We ran SCAN on cubic perovskite BaFeO$_{3}$ (uniaxial ε_[111] = +2.4%, ε$_{⊥}$ = 0) and found that its net magnetic moment μ is 0.80 μB per atom. In the lab, unstrained BaFeO3 (cubic perovskite, Pm-3m) shows a saturation moment per atom of 0.7 μB (powder, in a saturating field, magnetisation).
We ran TPSS on CaNaNbO$_{6}$Pb (F$\bar{4}$3m, No. 216) (using the NaSrPbNbO$_{6}$ cell parameters) and found that its calculated minimum direct band gap is 1.722 eV.